[OFR2] Tl4CdI6 [P4/mnc]: unit-cell parameter a = 9.070 Å, c-axis length = 9.662 Å [measured: a = 9.232, c = 9.601 Å (293 K, diffraction)]
[revPBE+D3] EuAuSb [P6_3/mmc]: unit-cell parameter a = 4.698 Å, c-axis length = 7.795 Å [measured: a = 4.669, c = 8.486 Å]
[r²SCAN-L] Cs3Cu2I5 [Pnma]: unit-cell parameter a = 10.259 Å, length of lattice vector b = 11.717 Å, c-axis length = 14.364 Å [measured: a = 10.147, b = 11.675, c = 14.386 Å (diffraction, on the paper's own axes)]
[optB88-vdW] claudetite (As2O3) [P21/c]: unit-cell parameter a = 4.553 Å, length of lattice vector b = 12.921 Å, c-axis length = 6.789 Å, beta = 127.23 degrees [measured: a = 4.546, b = 13.001 Å (X-ray diffraction, on the paper's own axes)]
[GGA-PBEsol] Cs3As [P6_3cm]: unit-cell parameter a = 10.636 Å, c-axis length = 11.063 Å [measured: a = 10.783, c = 11.147 Å (single crystal, 293 K, single-crystal X-ray diffraction)]
[PBE+D3] awaruite (FeNi3): unit-cell parameter a = 3.506 Å [measured: a = 3.545 Å (295 K)]
[r²SCAN+rVV10] CsDyZnTe3 [Cmcm]: unit-cell parameter a = 4.376 Å, length of lattice vector b = 16.740 Å, c-axis length = 11.604 Å [measured: a = 4.384, b = 16.709, c = 11.619 Å (153 K, diffraction, on the paper's own axes)]
[LAK] Pb4V2O4(Se2O5)(SeO3)4 [Fdd2]: unit-cell parameter a = 12.437 Å, length of lattice vector b = 25.285 Å, c-axis length = 13.167 Å [measured: a = 12.215, b = 25.029, c = 13.015 Å (296 K, diffraction, on the paper's own axes)]
[LDA] ZnSe: unit-cell parameter a = 5.568 Å [measured: a = 5.65 Å (zinc blende)]
[r²SCAN+D4] MnWO4 [P2/c]: unit-cell parameter a = 4.766 Å, length of lattice vector b = 5.735 Å, c-axis length = 4.981 Å, beta = 90.91 degrees [measured: a = 4.824, b = 5.75, c = 4.99 Å (on the paper's own axes)]
[B3LYP] cubic CsPbCl3 [Pm-3m]: unit-cell parameter a = 5.793 Å [measured: a = 5.599 Å (cubic perovskite, above 47 C)]
[revPBE+D3] Rb2CuCl4 [Cmce]: unit-cell parameter a = 15.786 Å, length of lattice vector b = 7.136 Å, c-axis length = 7.136 Å [measured: a = 15.54 Å (295 K, neutron powder diffraction, on the paper's own axes)]
[LAK] L12 Pd3Sn [Pm-3m]: unit-cell parameter a = 4.104 Å [measured: a = 3.974 Å (polycrystal, powder XRD)]
[revPBE] Ba2ZnV2O8 [P2_1/c]: unit-cell parameter a = 8.316 Å, length of lattice vector b = 16.622 Å, c-axis length = 6.204 Å, beta = 90.08 degrees
[AM05] NiB [Cmcm]: unit-cell parameter a = 2.873 Å, length of lattice vector b = 7.315 Å, c-axis length = 2.971 Å [measured: a = 2.93 Å (oC8, on the paper's own axes)]
[SCAN] FeB-type TiSi [Pnma]: unit-cell parameter a = 6.506 Å, length of lattice vector b = 3.614 Å, c-axis length = 4.993 Å [measured: a = 6.55, b = 3.64, c = 4.99 Å (published cell of synthetic TiSi, on the paper's own axes)]
[optB88-vdW] orthorhombic CsPbBr3 [Pnma] (remark: it relaxed far from the starting structure): unit-cell parameter a = 8.544 Å, length of lattice vector b = 11.813 Å, c-axis length = 7.859 Å [measured: a = 5.874 Å (perovskite, on the paper's own axes)]
[vdW-DF-cx] Na2CdGe2Se6 [Cc]: unit-cell parameter a = 7.578 Å, length of lattice vector b = 13.266 Å, c-axis length = 12.106 Å, beta = 98.67 degrees
[revPBE] hematite (Fe2O3): unit-cell parameter a = 5.051 Å, c-axis length = 13.993 Å [measured: a = 5.038, c = 13.78 Å (α (hematite), powder, X-ray diffraction)]
[HSE06+D3] Na2Ti2As2O [I4/mmm]: unit-cell parameter a = 4.000 Å, c-axis length = 14.718 Å [measured: a = 4.079, c = 15.316 Å (anti-K2NiF4 type, 280 K, powder neutron diffraction)]
[revPBE+D3] inverse spinel CoFe2O4 [Imma] (remark: D3 may have made this false): unit-cell parameter a = 5.920 Å, length of lattice vector b = 5.815 Å, c-axis length = 8.344 Å
[r²SCAN-L] vysotskite (PdS) [P4_2/m]: unit-cell parameter a = 6.511 Å, c-axis length = 6.677 Å [measured: a = 6.429, c = 6.611 Å (tetragonal, single crystal, X-ray diffraction)]
[OFR2] pyrite-type NiS2 [Pa-3]: unit-cell parameter a = 5.610 Å [measured: a = 5.676 Å (pyrite)]
[GGA-PBEsol] C15 ZrFe2: unit-cell parameter a = 6.923 Å [measured: a = 7.05 Å (C15)]